{"formula": "RuCuAl4", "case": "(100)-oriented film, with a thickness of about 12 Å", "xc": "PBEsol", "lattice parameter a [angstrom]": 5.157, "lattice parameter b [angstrom]": 5.938, "average nearest-neighbor distance [angstrom]": 2.495, "vertical height h between the lowest and highest atoms [angstrom]": 10.24}
{"formula": "Sn8Si7C", "sg": "Cm", "case": "Pb substituting for Sn (site 2 of 8), 1 in 24", "xc": "PBEsol", "lattice parameter a [angstrom]": 7.197, "lattice parameter b [angstrom]": 4.160, "lattice parameter c [angstrom]": 27.50, "mean dopant-site bond length (CN = 4) [angstrom]": 2.630, "change in average atomic volume [%]": 0.382}
{"formula": "MnIr7", "sg": "I4/mmm", "xc": "r2SCAN", "lattice parameter a [angstrom]": 5.422, "lattice parameter c [angstrom]": 7.680}
{"formula": "scheelite-type BaWO4", "sg": "I41/a", "case": "Ru substituting for W, 1 in 8", "xc": "HSE06", "lattice parameter a [angstrom]": 5.646, "lattice parameter c [angstrom]": 12.76, "mean dopant-site bond length (CN = 4) [angstrom]": 1.758, "change in average atomic volume [%]": -0.114}
{"formula": "ScNi2Pt2Au", "sg": "Imm2", "xc": "r2SCAN", "lattice parameter a [angstrom]": 4.863, "lattice parameter b [angstrom]": 5.288, "lattice parameter c [angstrom]": 6.972, "D_calc [g/cm^3]": 13.88, "average nearest-neighbor distance [angstrom]": 2.593, "Au–neighbour distance averaged over the 16 closest atoms [angstrom]": 2.981}
{"formula": "ZrCoNiSn", "sg": "F-43m", "case": "Fe incorporated on the Co sublattice, substitution level 1/8", "xc": "r2SCAN", "remark": "doubtful: the cells may be in different spin or electronic states, so their differences needn't come from the stated change", "lattice parameter a [angstrom]": 6.297, "mean dopant-site bond length (CN = 8) [angstrom]": 2.719, "change in average atomic volume [%]": 2.732}
{"formula": "HfFe4Al8", "sg": "I4/mmm", "xc": "r2SCAN", "lattice parameter a [angstrom]": 8.569, "lattice parameter c [angstrom]": 4.942}
{"formula": "A15 Ta3Au", "sg": "Pm-3n", "case": "vanadium incorporated on the Au sublattice, 6.25% V substitution", "xc": "r2SCAN", "lattice parameter a [angstrom]": 5.208, "mean dopant-site bond length (CN = 12) [angstrom]": 2.823, "change in average atomic volume [%]": -0.149}
{"formula": "TiAuAl", "sg": "P63/mmc", "xc": "r2SCAN", "lattice parameter a [angstrom]": 4.419, "lattice parameter c [angstrom]": 5.754, "D_calc [g/cm^3]": 9.278, "average nearest-neighbor distance [angstrom]": 2.660, "smallest interatomic separation [angstrom]": 2.551, "experiment": "a = 4.41 Å (diffraction)"}
{"formula": "Ti3Co2Au3", "sg": "P-62m", "case": "Cu incorporated on the Au sublattice, substitution level 1/9", "xc": "r2SCAN", "lattice parameter a [angstrom]": 6.809, "lattice parameter c [angstrom]": 2.929, "mean dopant-site bond length (CN = 12) [angstrom]": 2.778, "change in average atomic volume [%]": -1.278}
{"formula": "CsMg2Cd2As3", "sg": "P-4m2", "case": "Ba incorporated on the Cs sublattice, substitution level 1/4", "xc": "r2SCAN", "lattice parameter a [angstrom]": 4.495, "lattice parameter c [angstrom]": 10.57, "mean dopant-site bond length (CN = 20) [angstrom]": 4.115, "change in average atomic volume [%]": -2.978}
{"formula": "PbO2", "sg": "Pnma", "case": "Cu incorporated on the Pb sublattice, substitution level 1/8", "xc": "r2SCAN", "lattice parameter a [angstrom]": 8.288, "lattice parameter b [angstrom]": 3.417, "lattice parameter c [angstrom]": 5.551, "mean dopant-site bond length (CN = 7) [angstrom]": 2.136, "change in average atomic volume [%]": -1.970}
{"formula": "CaFe4Sb12", "sg": "Im-3", "xc": "PBEsol", "lattice parameter a [angstrom]": 9.063, "experiment": "a = 9.162 Å (filled skutterudite)"}
{"formula": "WTiMo2Se7S", "sg": "P1", "case": "dopants on nearby sites", "xc": "r²SCAN+D3(BJ)", "lattice parameter a [angstrom]": 6.630, "lattice parameter b [angstrom]": 6.665, "lattice parameter c [angstrom]": 13.21, "minimum distance between the two sulfur atoms [angstrom]": 3.082}
{"formula": "CaPdAlSi2", "sg": "I-4m2", "xc": "r2SCAN", "lattice parameter a [angstrom]": 4.081, "lattice parameter c [angstrom]": 10.53}
{"formula": "MnMoPtNi", "sg": "Pmmm", "xc": "PBEsol", "remark": "doubtful", "lattice parameter a [angstrom]": 3.556, "lattice parameter b [angstrom]": 3.723, "lattice parameter c [angstrom]": 3.898, "D_calc [g/cm^3]": 13.02, "average nearest-neighbor distance [angstrom]": 2.574, "Mo–neighbour distance averaged over the 12 closest atoms [angstrom]": 2.636}